Computed values

DFT-r2SCAN run on tetragonal Cs2RbPb2Cl7 (I4/mmm) finished: r2SCAN gap without the coupling = 2.82 eV
DFT-r2SCAN run on tetragonal LaNbO4 (lanthanum niobate) (I4_1/amd) finished: r2SCAN gap without the coupling = 4.70 eV; vs experiment: LaNbO4 (monoclinic fergusonite, C2/c): band gap = 4.35 eV (powder, UV-vis diffuse reflectance)
DFT-r2SCAN run on BaLa4Ti4O15 (P3c1) finished: r2SCAN gap without the coupling = 3.40 eV; vs experiment: BaLa4Ti4O15 (P-3c1): band gap = 3.85 eV (powder, diffuse reflectance onset)
DFT-r2SCAN run on trigonal CaMg2FeH8 (P-3m1) finished: r2SCAN gap without the coupling = 2.47 eV
DFT-r2SCAN run on triclinic C4H4ON2S (P-1) finished: r2SCAN gap without the coupling = 3.19 eV
DFT-r2SCAN run on orthorhombic IrPTe (Pbca) finished: r2SCAN gap without the coupling = 1.05 eV
DFT-r2SCAN run on rhombohedral CsLaZn2Br8 (R-3) finished: r2SCAN gap without the coupling = 3.33 eV
DFT-r2SCAN run on monoclinic BaGaH4I (C2/m) finished: r2SCAN gap without the coupling = 3.46 eV
DFT-r2SCAN run on rhombohedral Zn(NO3)2 (zinc nitrate) (R-3) finished: r2SCAN gap without the coupling = 3.80 eV
DFT-r2SCAN run on triclinic C6H10N20O6 (P-1) finished: r2SCAN gap without the coupling = 1.80 eV
DFT-r2SCAN run on monoclinic BaY2F8 (BYF) (C2/m) finished: r2SCAN gap without the coupling = 7.98 eV
DFT-r2SCAN run on orthorhombic Li5PS4Cl2 (Amm2) finished: r2SCAN gap without the coupling = 3.12 eV
DFT-r2SCAN run on Tl2PbGeS4 (P21/c) finished: r2SCAN gap without the coupling = 2.13 eV
DFT-r2SCAN run on monoclinic KNbOBr2Cl2 (C2) finished: r2SCAN gap without the coupling = 2.24 eV
DFT-r2SCAN run on K3Y3SnS8 (R-3m) finished: r2SCAN gap without the coupling = 1.12 eV
DFT-r2SCAN run on rhombohedral Na3Y3HfS8 (R-3m) finished: r2SCAN gap without the coupling = 2.35 eV
DFT-r2SCAN run on CoAsO4 (C2/m) finished: r2SCAN gap without the coupling = 1.92 eV
DFT-r2SCAN run on tetragonal RbAlF4 (rubidium tetrafluoroaluminate) (I4/mcm) finished: r2SCAN gap without the coupling = 8.06 eV
DFT-r2SCAN run on Tl2TeI4Cl2 (C2/m) finished: r2SCAN gap without the coupling = 1.72 eV
DFT-r2SCAN run on orthorhombic Sr4RhNbO8 (Cmmm) finished: r2SCAN gap without the coupling = 1.74 eV
DFT-r2SCAN run on CaZnPI (R-3m) finished: r2SCAN gap without the coupling = 1.41 eV
DFT-r2SCAN run on rhombohedral AlTa3(PO4)6 (R3) finished: r2SCAN gap without the coupling = 4.20 eV
DFT-r2SCAN run on monoclinic AgZnPO4 (silver zinc phosphate) (P2_1/c) finished: r2SCAN gap without the coupling = 2.26 eV
DFT-r2SCAN run on triclinic C18H26N4O10S2 (P-1) finished: r2SCAN gap without the coupling = 3.20 eV